Bi2Te2Se in Immm / DFT (PBEsol) / formation energy from the elements: -0.2 eV atom⁻¹ [measured: Bi2Te2Se (R-3m): formation enthalpy = -101.6 kJ/mol (powder, 298 K, EMF of concentration cells)]
silver metagermanate in P212121, orthorhombic / DFT (LDA) (remark: doubtful: it includes the strain energy of another functional's geometry) / formation energy from the elements: -1.0 eV atom⁻¹
LaPtGe2Sn in I4mm / DFT (r2SCAN) / formation energy from the elements: -0.7 eV atom⁻¹
HfS2Se4Zr2 in P3m1, trigonal / PET-OMAD-S+D3(BJ) (machine-learned potential) / formation energy from the elements: -1.4 eV atom⁻¹
B2In3P2Sb3 in R3m, rhombohedral / r2SCAN+SOC (remark: doubtful: it includes the strain energy of another functional's geometry) / formation energy from the elements: 0.3 eV atom⁻¹
Au3BaIn in I4mm, tetragonal / r2SCAN+SOC / formation energy from the elements: -0.6 eV atom⁻¹
Ag3NaSe4Si in P-43m, cubic / SCAN / formation energy from the elements: -0.3 eV atom⁻¹
AlLaLi2Te4 in P2/m, monoclinic / WC (remark: doubtful: it includes the strain energy of another functional's geometry) / formation energy from the elements: -0.9 eV atom⁻¹
PbSe2Sn in P63mc, hexagonal / rVV10 (remark: doubtful: it relaxed to a cell whose proportions differ from the given one's by over 8%) / formation energy from the elements: -0.4 eV atom⁻¹
AgIn2 in P4/mmm, tetragonal / DFT (r2SCAN) / formation energy from the elements: 0.0 eV atom⁻¹
Ca3CuSn2 in P4/mmm, tetragonal / r2SCAN+SOC / formation energy from the elements: -0.5 eV atom⁻¹
Zn5S4Te in R3m / rev-vdW-DF2 (remark: doubtful: it includes the strain energy of another functional's geometry) / formation energy from the elements: -0.8 eV atom⁻¹
K4SeTe in P4/mmm, tetragonal / vdW-DF3-opt2 / formation energy from the elements: -1.1 eV atom⁻¹
Ti3Mo3Sb2 in R32 / PET-OMat-S (machine-learned potential) / formation energy from the elements: -0.3 eV atom⁻¹
AgCuTa in P4/nmm, tetragonal / hybrid DFT (HSE06) (remark: doubtful: it includes the strain energy of another functional's geometry) / formation energy from the elements: 0.1 eV atom⁻¹
As3Hf2Sn in P-4m2, tetragonal / DFT (r2SCAN) / formation energy from the elements: -0.7 eV atom⁻¹